DFT results

Within PBE, PtCoSi2 [Pmc21] is found to have an energy of formation of -0.6 eV/atom.

Within PBE, TiNbRu$_2$ [P4/mmm, no. 123] is found to have a density of states within about 0.4 eV of the Fermi level of 0.722 states/eV per atom.

MoSeTe [P$\bar{6}$m2, no. 187] was studied in PBE+D3(BJ), where its energy of formation equals -0.4 eV/atom.

FeNi2 [P-6m2] was studied in EAM (force field), where its volume equals 11 Å³/atom.

ordered Sn$_{0.5}$Si$_{0.25}$Ge$_{0.25}$C [P3m1, no. 156] (SL with (m, n) = (1, 1)) was studied in PBEsol+D3(BJ), where its mean electron mass equals 0.32 m_e.

Cr3Si-type Nb$_3$Pt was studied in SevenNet-l3i5 (machine-learned potential), where its volume equals 18 Å³/atom. Experimentally, it has a volume of 17.13 Å³/atom (diffraction).

Within MACE-MPA-0 (machine-learned potential), ordered NiGe$_{0.5}$Si$_{0.5}$ [P2$_1$, no. 4] is found to have a bulk modulus of 156 GPa.

Within PET-OMAD-S (machine-learned potential), ordered In$_{0.5}$Ga$_{0.5}$Sb$_{0.75}$P$_{0.25}$ [Cmm2, no. 35] (SL with (m, n) = (1, 1)) is found to have an energy of formation of -0.1 eV/atom.